Calculated properties

Compound  Symmetry  Case  Functional  Remark  Result  experiment
BaAlZn₂  Fm3̄m, cubic  -  HSE12s  doubtful  mean density of states in a window of roughly ±0.2 eV centred on E_F 0.298 states/eV per atom  -
MgZr₃  I4/mmm, tetragonal  -  BEEF-vdW  doubtful: the average over energy may be far from the value at the Fermi level itself, and can even change the other way  mean density of states in a window of roughly ±0.2 eV centred on E_F 0.839 states/eV per atom  -
ZrV₅  Cmmm, orthorhombic  -  BLYP  -  mean density of states in a window of roughly ±0.2 eV centred on E_F 1.743 states/eV per atom  -
MoSi2-type Ti₂Pd  -  -  DFT (LDA)  -  mean density of states in a window of roughly ±0.2 eV centred on E_F 0.607 states/eV per atom; average v_F 4.296 10⁵ m/s  -
ScZn₂Sb  I4/mmm, tetragonal  -  WC  -  mean density of states in a window of roughly ±0.2 eV centred on E_F 0.584 states/eV per atom; average v_F 5.730 10⁵ m/s  -
YPd₆Ga  P4/mmm, tetragonal  -  HSE12s  -  mean density of states in a window of roughly ±0.2 eV centred on E_F 0.385 states/eV per atom  -
RuCu2Al3  P4/mmm  -  DFT (r2SCAN)  -  mean density of states in a window of roughly ±0.2 eV centred on E_F 0.177 states/eV per atom; polarization-averaged intraband plasma energy 5.593 eV; ab-plane unscreened plasma frequency 6.120 eV; unscreened plasma frequency along c 4.352 eV; directionally averaged resistivity–mean free path product 15.59 10⁻¹⁶ Ω m²; basal-plane ρλ 13.39 10⁻¹⁶ Ω m²  -
Zr₄AuIn₃  P4/mmm, tetragonal  -  optB88-vdW  -  mean density of states in a window of roughly ±0.2 eV centred on E_F 0.666 states/eV per atom  -
AsTe₃  P4/mmm, tetragonal  -  hybrid DFT (HSE06)  -  mean density of states in a window of roughly ±0.2 eV centred on E_F 0.442 states/eV per atom; average v_F 14.90 10⁵ m/s  -
tetragonal Mn₃Ga  -  -1% uniaxial strain along [001]  r2SCAN+rVV10  -  mean density of states in a window of roughly ±0.2 eV centred on E_F 0.519 states/eV per atom; average v_F 3.377 10⁵ m/s; spin polarization ratio near the Fermi energy -68.16 %; highest spin magnetic moment among all atomic sites 3.697 Bohr magnetons; energy difference ΔE with respect to the unstrained lattice 0.547 meV/atom; uniaxial stress (tension positive) -1.260 GPa  unstrained Mn3Ga (I4/mmm): ordered moment = 2 μB (powder, for Mn, neutron diffraction)
CrB-type YSi  Cmcm  -  DFT (r2SCAN)  -  mean density of states in a window of roughly ±0.2 eV centred on E_F 0.479 states/eV per atom; average v_F 4.625 10⁵ m/s  -
Zr₃NbGa₂N₂  P3m1, trigonal  on the lattice of Ti3NbGa2N2  BEEF-vdW  -  mean density of states in a window of roughly ±0.2 eV centred on E_F 0.420 states/eV per atom  -
SnC  Imm2, orthorhombic  on the lattice of GeC  DFT (r2SCAN)  -  mean density of states in a window of roughly ±0.2 eV centred on E_F 0.120 states/eV per atom  -
Hf2CCd  R3m  -  r2SCAN+rVV10  -  mean density of states in a window of roughly ±0.2 eV centred on E_F 0.488 states/eV per atom; average v_F 4.200 10⁵ m/s  -
TiTaSi₂  P2/m, monoclinic  -  AM05  -  mean density of states in a window of roughly ±0.2 eV centred on E_F 0.755 states/eV per atom; average v_F 4.280 10⁵ m/s  -
CaAlSi  P4/nmm, tetragonal  -  DFT (r2SCAN)  -  mean density of states in a window of roughly ±0.2 eV centred on E_F 0.590 states/eV per atom; polarization-averaged intraband plasma energy 4.473 eV; ab-plane unscreened plasma frequency 4.966 eV; unscreened plasma frequency along c 3.272 eV; directionally averaged resistivity–mean free path product 14.05 10⁻¹⁶ Ω m²; basal-plane ρλ 12.00 10⁻¹⁶ Ω m²  -